| formula | space group | case | theory | remark | result | experimental value |
|---|---|---|---|---|---|---|
| Y2C2IBr | - | neutral Y vacancy (site 1 of 2) in a sheet, 24-atom cell | DFT (PBEsol) | - | density of states within about 0.4 eV of the Fermi level 0.226 states/eV per atom | - |
| LaY3Al8 | P-4m2 | - | PET-OMAD-S (machine-learned potential) | - | transverse speed of sound in a polycrystal 3.428 km/s; elastic Debye temperature 414.2 K | - |
| LiNbO3-type MgTiO3 | #161 | - | rigid-ion Morse (force field) | - | bulk modulus 195 GPa | MgTiO3 (R-3): bulk modulus = 161 GPa (single crystal, high-pressure single-crystal X-ray diffraction) |
| NaBiTiSnO6 | #146 | - | MACE-MPA-0 (machine-learned potential) | - | elastic constant C44 66.03 GPa; highest zone-centre vibration of the computed cell 696.2 cm⁻¹; energy of mixing from NaBiTi2O6 and NaBiSn2O6 in the R3 structure 13.92 meV/atom; Poisson's ratio (Hill average) 0.274; longitudinal speed of sound in a polycrystal 5.721 km/s; transverse speed of sound in a polycrystal 3.194 km/s | - |
| ordered InSe0.5S0.5 | #186 | two-dimensional (2D) nanosheet, layer count 2 | HSE06@PBE | - | calculated band gap 1.8 eV | - |
| SiGeC2O8 | #1 | - | MACE-MPA-0 (machine-learned potential) | - | volume 13 Å³/atom | - |
| arsenopyrite (FeAsS) | - | (001) face, d_slab = 10.5 Å | MACE-MPA-0 (machine-learned potential) | - | surface energy 1.2 J/m2 | - |
| L10 AuAg | P4/mmm | - | DFT (PBEsol) | - | density of states within about 0.2 eV of the Fermi level 0.299 states/eV per atom; mean Fermi velocity 12.10 10⁵ m/s | - |
| ordered GaSe0.5S0.5 | #187 | Ga-site Cd (Cd_Ga) (next to 1 Ga and 3 Se), site fraction 1/16 | PBE+D3(BJ) | doubtful | substitution energy 1.3 eV | - |
| lutetium indium aluminum oxide LuInAl2O6 | #146 | - | DFT (r2SCAN) | - | electron effective mass 0.39 m_e | - |
| Ga3Al3N5P | #156 | neutral Al self-interstitial (Al_i), 36-atom supercell | DFT (r2SCAN) | - | density of states within about 0.4 eV of the Fermi level 0.081 states/eV per atom | - |
| ordered HgS0.5Se0.5(11-20) slab | #156 | d_slab = 8.5 Å | HSEsol | - | electron affinity 4.6 eV | - |